Computed values

- Nb1 Si6 Ta1 V1 [P2, #3]: PET-OMat-S (machine-learned potential) average volume per atom 14 Å^3/atom
- B2 N1 P1 [P-6m2, #187], at 1.5 GPa: SevenNet-l3i5+D3(BJ) (machine-learned potential) average volume per atom 11 Å^3/atom
- Cd1 Mn1 Te2 [Cm, #8], +1.5% biaxial strain in the (001) plane: CHGNet 0.3.0 (machine-learned potential) average volume per atom 34 Å^3/atom
- In1 Na1 Te2 [I4/mcm, #140], at 1 GPa: r²SCAN average volume per atom 31 Å^3/atom [measured: In1 Na1 Te2 (I4/mcm) at ambient pressure: volume = 31.53 Å³/atom (diffraction)]